DFT results

Formula  Space group  System  Theory  Remark  Result  experiment
GeGa2O4  Ama2, #40  -  DFT-PBEsol  doubtful  direction-averaged hole mass mh (harmonic mean) 2.674 mₑ  -
ordered Rb0.75K0.25H  Pm-3m, #221  -  DFT (LDA)  -  volume 23.4 Å³/atom  -
barium phosphide (Ba5P4)  Cmce, #64  -  DFT-PBEsol  -  volume 31.3 Å³/atom  Ba5P4 (Pnma): volume = 32.10 Å³/atom (diffraction)
Ag2SnSe2Te  Cmc2_1, #36  -  DFT-PBEsol  -  ΔHf -0.14 eV per atom  -
LaAu2Ag2  I4/mmm  -  DFT-HSE06  -  DOS near EF (about ±0.2 eV) 0.354 states/eV per atom  -
lithium aluminum telluride (LiAlTe2)  I4/mcm, #140  -  WC  -  calculated electronic band gap 1.17 eV  -
vanadium tantalum germanide (VTaGe4)  C2/m, #12  20 GPa  DFT-HSE06  -  lowest optical-branch frequency at the BZ center (negative for an imaginary mode) 161.2 1/cm  -
intermetallic MgTiRhIn  F-43m, #216  -  DFT-HSE06  -  calculated Eg^dir 1.630 eV  -